{"compound": "CdSiSbCl", "space_group": "P3m1, no. 156", "method": "rev-vdW-DF2", "volume per atom [Å3/atom]": 28.5}
{"compound": "HfZrO4", "space_group": "P-4m2", "system": "+1.6% biaxial strain in the (001) plane", "method": "PET-MAD-S 1.6 (machine-learned potential)", "volume per atom [Å3/atom]": 11.5}
{"compound": "ordered AlAs0.75Sb0.25", "space_group": "R3m, no. 160", "method": "PBE", "volume per atom [Å3/atom]": 25.1}
{"compound": "ordered Sr0.5Ca0.5ZrO3", "space_group": "P4/mmm, no. 123", "method": "rigid-ion Morse (force field)", "volume per atom [Å3/atom]": 14.2}
{"compound": "MoTi", "space_group": "Cmmm, no. 65", "method": "optB88-vdW", "volume per atom [Å3/atom]": 15.9}
{"compound": "cubic CdKF3", "space_group": "Pm-3m, no. 221", "method": "PBEsol", "volume per atom [Å3/atom]": 17.2, "experimental value": "CdKF3 (Pnma): volume = 16.13 Å³/atom (diffraction)"}
{"compound": "MgSnCd2O4", "space_group": "P4mm, no. 99", "system": "under 5 GPa", "method": "r2SCAN", "volume per atom [Å3/atom]": 13.3}
{"compound": "ordered CuIn0.25Ga0.75O2", "space_group": "C2/m, no. 12", "method": "LDA", "volume per atom [Å3/atom]": 11.2}
{"compound": "ordered VW0.5Mo0.5Si4", "space_group": "Cmm2, no. 35", "method": "PBEsol", "volume per atom [Å3/atom]": 13.0}
{"compound": "WTi", "space_group": "P3m1, no. 156", "method": "EAM (force field)", "volume per atom [Å3/atom]": 17.6}
{"compound": "SiGe3", "space_group": "P3m1", "system": "+3% biaxial strain in the (0001) plane", "method": "CHGNet 0.3.0 (machine-learned potential)", "volume per atom [Å3/atom]": 23.4}
{"compound": "ordered W0.75Mo0.25S2", "space_group": "P-6m2, no. 187", "system": "(0001) in-plane biaxial strain of -1.2%", "method": "PBE+D3(BJ)", "volume per atom [Å3/atom]": 17.0}
{"compound": "NiPdGe2", "space_group": "Pmn21, no. 31", "system": "(001) in-plane biaxial strain of +1.5%", "method": "PET-OMat-S (machine-learned potential)", "volume per atom [Å3/atom]": 15.4}
{"compound": "In2KCP", "space_group": "P4mm, no. 99", "system": "(110) in-plane biaxial strain of -2.25%", "method": "PBE", "volume per atom [Å3/atom]": 25.3}
{"compound": "WMo3SeTe7", "space_group": "P3m1", "system": "+0.75% biaxial strain in the (0001) plane", "method": "r²SCAN+rVV10", "volume per atom [Å3/atom]": 25.3}
{"compound": "Cs4Pb3GeBr12", "space_group": "Im-3m", "method": "PBEsol", "volume per atom [Å3/atom]": 38.6}
{"compound": "SnGe2O6", "space_group": "C2", "method": "SevenNet-l3i5 (machine-learned potential)", "volume per atom [Å3/atom]": 15.6}
{"compound": "Zn2MgSSe2", "space_group": "P3m1, no. 156", "method": "LDA", "volume per atom [Å3/atom]": 22.3}
{"compound": "ordered In0.5Ga0.25Al0.25N", "space_group": "Cm, no. 8", "system": "+1% uniaxial deformation along [100]", "method": "GFN1-xTB (tight binding)", "volume per atom [Å3/atom]": 14.8}
{"compound": "Mn3CaLi2O8", "space_group": "R-3m, no. 166", "method": "PBE", "volume per atom [Å3/atom]": 11.6}
{"compound": "Al3YO6", "space_group": "R3, no. 146", "method": "PBEsol", "volume per atom [Å3/atom]": 9.6}
{"compound": "Ti2ZrPb3O9", "space_group": "Pm, no. 6", "system": "-0.5% uniaxial deformation along [010]", "method": "MACE-MPA-0+D3(BJ) (machine-learned potential)", "volume per atom [Å3/atom]": 13.6}
{"compound": "ordered Ge0.5Si0.5O2", "space_group": "I-4, no. 82", "system": "-3% uniaxial deformation along [100]", "method": "rigid-ion Morse (force field)", "volume per atom [Å3/atom]": 18.6}
{"compound": "hexagonal GeSb2Te4", "space_group": "R-3m", "method": "rVV10", "volume per atom [Å3/atom]": 31.6}
{"compound": "ZrSiO4", "space_group": "F-43m, no. 216", "method": "PBE", "volume per atom [Å3/atom]": 23.7, "experimental value": "ZrSiO4 (I41/amd): volume = 10.94 Å³/atom (diffraction)"}
{"compound": "Al2Ga3InN6", "space_group": "R3, no. 146", "system": "(0001) in-plane biaxial strain of -3%", "method": "PET-OMAD-S (machine-learned potential)", "volume per atom [Å3/atom]": 11.2}
{"compound": "MoW2S4Se2", "space_group": "P3m1, no. 156", "system": "+2% uniaxial deformation along [0001]", "method": "GFN1-xTB (tight binding)", "volume per atom [Å3/atom]": 18.1}
{"compound": "Ni4PdCoFe2", "space_group": "C2/m, no. 12", "system": "-0.75% uniaxial deformation along [010]", "method": "MACE-MPA-0 (machine-learned potential)", "volume per atom [Å3/atom]": 11.9}
{"compound": "ordered Na0.5Li0.5Ti2O3", "space_group": "P-3m1, no. 164", "method": "PBE", "volume per atom [Å3/atom]": 10.0}
{"compound": "Zn5PbS6", "space_group": "P3m1, no. 156", "method": "revPBE", "volume per atom [Å3/atom]": 22.8}
{"compound": "Li2SbOF5", "space_group": "P31, no. 144", "system": "(0001) in-plane biaxial strain of -0.8%", "method": "PBE", "volume per atom [Å3/atom]": 11.4}
{"compound": "ordered CdSnS0.5Te1.5", "space_group": "Pmmm, no. 47", "method": "PET-MAD-S 1.6 (machine-learned potential)", "volume per atom [Å3/atom]": 28.2}